First-principles data

Task: estimate the r2SCAN+U result for VO(AsO₄) [Pnma].
Answer: calculated E_g^dir 2.35 eV

Q: What does r2SCAN, with independent particles give for Co₂Fe₄TeSe₅ [Pm] (gap: own, wavelength: 193, period: 100, width: 30, height: 150)?
A: The film refractive index at 193 nm is 2.04 and the imaginary refractive index k of the film at 193 nm is 1.31.

Q: What does AMSET (r2SCAN's bands fitted to HSE06's, with spin-orbit coupling) give for BaMg₂BiSb [P3m1] (temperature: 300, bands: hse06, carriers: electrons, doping: 19)?
A: The electron mobility at 300 K (AMSET) is 83 cm2/V·s, the AMSET-calculated n-type mobility at 300 K along the axis with the second-highest mobility is 116 cm2/V·s, the relative contribution of polar optical phonons to electron scattering in the pure crystal at 300 K is 96 %, the Fröhlich scattering rate for electrons in the pristine material at 300 K is 59.0 per ps, the μ_n from AMSET at 300 K and 10¹⁹ electrons/cm³ is 133 cm2/V·s and the electrical conductivity σ calculated with AMSET for 10¹⁹ cm⁻³ electron doping at 300 K is 213 S/cm.

Measurements on CaMgSi2O6 (C2/c) find a bulk modulus of 108 GPa (diopside).
Task: estimate the DFT-r2SCAN result for diopside (CaMgSi₂O₆) [C2/c].
Answer: incompressibility 116 GPa

Task: estimate the DFT-r2SCAN result for ZrTi₃(010) [Pmmn].
Answer: vacuum work function 4.16 eV

Q: What does phonons at Γ and the response to a field (r2SCAN+rVV10) give for BaSrMgP₂ [Cmc2₁]?
A: The total (electronic + ionic) dielectric constant passed to AMSET is 14.7 and the effective polar-mode energy E_po is 34 meV.

Q: What does r2SCAN+rVV10 give for the (001) surface of ScCdBi [P4/nmm]?
A: The specific surface energy is 0.50 J/m².

Task: estimate the r2SCAN+U result for Fe4O3F5 [Cmcm].
Answer: net magnetization 0.08 μ_B/atom

Task: estimate the DFT-r2SCAN result for LaCu₂Sn₂ [P4/nmm].
Answer: principal plasma energy ratio ħω_p,mid/ħω_p,max 1, solar absorptance of a flat surface 42 %, light transmittance τ_v of a layer of thickness 200 nm under daylight illumination 0.00 %, plasmonic figure of merit −ε′/ε″ at 555 nm 0.02, spectral reflectance at 555 nm 52 % and ΔR between polarizations at 555 nm 7 points

Task: estimate the DFT-r2SCAN result for BeB2O4 [P-1].
Answer: net magnetization 0.00 μ_B/atom

Q: What does DFT-HSE06 give for Pt₄Ge₃SiTe₄ [R3]?
A: The calculated E_g^dir is 0.98 eV.

Q: What does DFT-r2SCAN give for Cs₂RbBaBiZrTe₃ [P2₁/c]?
A: The net magnetization is 0.00 μ_B/atom.

When GeO2 (P42/mnm) is measured, the volume is 9.23 Å³/atom (diffraction).
Q: What does DFT-HSE06 give for GeO₂ [I4/m]?
A: The atomic volume is 11.3 Å³ per atom.

Q: What does r2SCAN+rVV10 give for Rb2SnCl2F2 [Pnma]?
A: The incompressibility is 19 GPa.

Q: What does DFT-r2SCAN give for HfCu₃ [Pmmn]?
A: The enthalpy of formation is -0.14 eV/atom.

Task: estimate the PBE0 result for BaSr₇Ac₈Ga₈Ti₈O₄₈ [F4̄3m].
Answer: calculated band gap E_g 5.62 eV

Task: estimate the DFT-r2SCAN result for half-Heusler LiInGe [F-43m].
Answer: calculated band gap E_g 0.00 eV

Task: estimate the r2SCANh result for GaSiSb [P4₁2₁2].
Answer: net magnetization 0.00 μ_B/atom

Q: What does DFT-r2SCAN give for pyrochlore Y₂Ti₂O₇(111) [Fd3̄m]?
A: The specific surface energy is 1.26 J/m².

Q: What does DFT-r2SCAN give for Na2PtAl3O6 [R-3m]?
A: The modulus of rigidity (G) is 109 GPa and the elastic modulus is 271 GPa.

Q: What does r2SCAN+rVV10 give for SrHfP₂ [R3̄m]?
A: The atomic volume is 22.5 Å³ per atom.

Q: What does r2SCAN+D3 give for Ba₃C [P6₃/mcm]?
A: The calculated band gap E_g is 0.00 eV.

Task: estimate the r2SCAN with independent particles and HSE06's gap, where absorption reaches 1 per μm result for GaN₅ [Cm] (remark: by direct transitions alone, 0.27 eV above the indirect gap).
Answer: photon energy at which the absorption coefficient reaches 1 μm⁻¹ 4.91 eV

Task: estimate the DFT-PBEsol result for NbAlB₄ [P6/mmm].
Answer: modulus of rigidity (G) 180 GPa and elastic modulus 429 GPa